With rVV10, we obtain for a neutral vacancy on the Pt sublattice (V_Pt) (site 2 of 3) in TiPt3SSe7 [#8] (simulation box of 24 atoms) (remark: doubtful: it relaxed to a cell whose proportions differ from the given one's by over 8%) a density of states N(E) averaged over approximately EF ± 0.4 eV of 0.327 states/eV per atom.
With r2SCAN meta-GGA, we obtain for a neutral vacancy on the S sublattice (v_S) (next to 1 S and 1 V) in VSnS4 [#14] (24-atom supercell, referenced to the pure elements) (remark: doubtful) an E_form of 0.14 eV.
Calculations on an Au substitutional on Rh (Au_Rh) (site 2 of 3) in Sr2Rh4InAs3 [#21] (site fraction 1/12) with GGA-PBEsol yield a substitution energy E_sub of 1.15 eV.
With r2SCAN meta-GGA, we obtain for a W substitutional on Sc (W_Sc) in SrMgSc2Au4 [#166] (site fraction 1/8) a substitution energy E_sub of 3.96 eV.
With r2SCAN+D3(BJ), we obtain for ordered Sr0.7Ca0.3(100) [#2] (slab thickness = 11.1 Å) a surface formation energy of 0.51 J m-2.
Calculations on 2H-YCuO2(11-20) [#194] (slab thickness = 7.0 Å) with DFT-LDA yield a VBM depth below vacuum of 4.43 eV.
With r2SCAN meta-GGA, we obtain for neutral Al on the Ni site (Al_Ni) (site 3 of 5) in ordered Ni7Ga0.5Al0.5 [#123] (simulation box of 32 atoms) a density of states N(E) averaged over approximately EF ± 0.4 eV of 0.911 states/eV per atom, a spin polarization around the Fermi energy of -61.24 %, a net μ_spin per cell of 14.67 μ_B and a highest spin magnetic moment among all atomic sites of 0.857 μ_B.
Calculations on a sheet of MoO2Cl2 [Pmc21] (1 layer) with HISS+SOC yield a VBM depth below vacuum of 9.62 eV.
Calculations on a Mn substitutional on Cu (Mn_Cu) in RhPtCuAl [#216] (site fraction 1/8) with r2SCAN meta-GGA yield a density of states N(E) averaged over approximately EF ± 0.4 eV of 0.333 states/eV per atom, a spin polarization around the Fermi energy of -2.56 %, a net μ_spin per cell of 4.838 μ_B and a highest spin magnetic moment among all atomic sites of 4.028 μ_B.
Calculations on In3Te(001) [#62] (slab thickness = 12.9 Å) with HSE06 hybrid DFT (remark: doubtful) yield a density of states N(E) averaged over approximately EF ± 0.2 eV of 0.326 states/eV per atom.
Calculations on a neutral vacancy on the C sublattice (v_C) (site 2 of 4) in Hf6VC7 [#12] (simulation box of 42 atoms) with r2SCAN meta-GGA yield a mean radial displacement of the defect's first coordination shell (positive outward) of 0.098 Å and a max. displacement of host atoms of 0.103 Å.
Calculations on InAu3Sn(100) [#59] (slab thickness = 7.4 Å) with MS1 yield a vacuum work function of 4.42 eV.
Calculations on Cd substituting for Pd in Fe12PtPd3 [Im-3m] (1 in 6) with GGA-PBEsol (remark: doubtful) yield a substitution energy E_sub of 0.86 eV.
Calculations on neutral Mo on the Cu site (Mo_Cu) in MoCuAl2 [#65] (simulation box of 32 atoms) with r2SCAN+rVV10 yield a density of states N(E) averaged over approximately EF ± 0.4 eV of 0.435 states/eV per atom.
With GGA-PBEsol, we obtain for Y7Pd2Se2 [#44] a density of states N(E) averaged over approximately EF ± 0.4 eV of 0.925 states/eV per atom.
Experiment gives V2O3 (Ia-3) a = 9.382 Å (cubic bixbyite, 4 K, neutron powder diffraction). Calculations on divanadium trioxide [#206] with r2SCAN meta-GGA yield an a-axis length of 9.356 Å.
With GGA-PBEsol, we obtain for LiCd2ScTe4 [#42] a length of lattice vector c of 12.75 Å, a calculated density of 4.900 g/cm³, a mean NN distance of 2.763 Å and an average distance d_avg from Cd to the 4 nearest atoms of 2.819 Å.
Calculations on a neutral vacancy on the Zr sublattice (V_Zr) (17-fold site) in Zr5Sb3S [#162] (54-atom supercell, referenced to the pure elements) with OFR2 (remark: doubtful: it includes the strain energy of another functional's geometry) yield an E_form of 1.39 eV.
With r2SCAN+SOC, we obtain for a neutral Zr-on-Ir antisite in Zr4IrGa [P4/mcc] (24-atom cell, from the pure elements) (remark: doubtful: it includes the strain energy of another functional's geometry) an E_form of 3.24 eV.
Calculations on a neutral Mo-on-N antisite (next to 2 Hf and 3 Mo) in HfMoN2 [P-6m2] (32-atom cell, from the pure elements) with MACE-MPA-0 (machine-learned potential) yield an E_form of 3.54 eV.
With r2SCAN meta-GGA, we obtain for Na3Cu3P2Se2S6 [#1] a mixing energy relative to Na3Cu3P2S8 and Na3Cu3P2Se8 in the P1 structure of 1.555 meV per atom.
Calculations on Zr substituting for Sc in BaSc2Pt2 [I4/mmm] (1 in 10) with GGA-PBEsol yield a substitution energy E_sub of 0.52 eV.
With GGA-PBEsol, we obtain for a neutral Ga-on-P antisite (site 3 of 7) in Ga4Al4NP7 [Cm] (32-atom cell, from the pure elements) (remark: doubtful) an E_form of 2.31 eV.
With HSE06 hybrid DFT, we obtain for a neutral vacancy on the O sublattice (V_O) in gillardite (H6Cu3NiO6Cl2) (36-atom supercell, referenced to the pure elements) an E_form of 4.49 eV.